Computed values

Within PBE, neutral V_S in a sheet of NbS2 (36-atom supercell) (remark: doubtful) is found to have a work function of 5.36 eV. Within WC, L21 AlCo2Fe (110) (slab thickness = 4.0 Å) is found to have a work function of 4.58 eV. fcc Yb (001) (Fm-3m) (slab thickness = 10.7 Å) was studied in r2SCAN, where its E_surf equals 0.52 J m⁻². Within MACE-MPA-0 (machine-learned potential), VCrB4 (Immm) is found to have a ΔH_f of -0.53 eV/atom. When NbSe2 (P63/mmc) is measured, the work function is 5.9 eV. Within PBEsol, a two-dimensional structure of 3R-NbSe2 (1 layer thick) is found to have a work function of 5.58 eV. Within HSE06@PBE, neutral V_O (site 4 of 4) in ordered Sn0.5Ge0.25Si0.25O2 (Cmm2) (24-atom supercell) is found to have a calculated largest eigenvalue gap in the neighborhood of the Fermi level of 2.517 eV and a calculated energy gap between occupied and unoccupied states of 2.517 eV. Ge_B in a sheet of AlBN2 (substitution level 1/8) was studied in HSE06, where its ionisation energy equals 3.96 eV. Within PBEsol, AlB2-type B2Zr (11-20) (slab thickness = 4.7 Å) is found to have an E_surf of 3.66 J m⁻².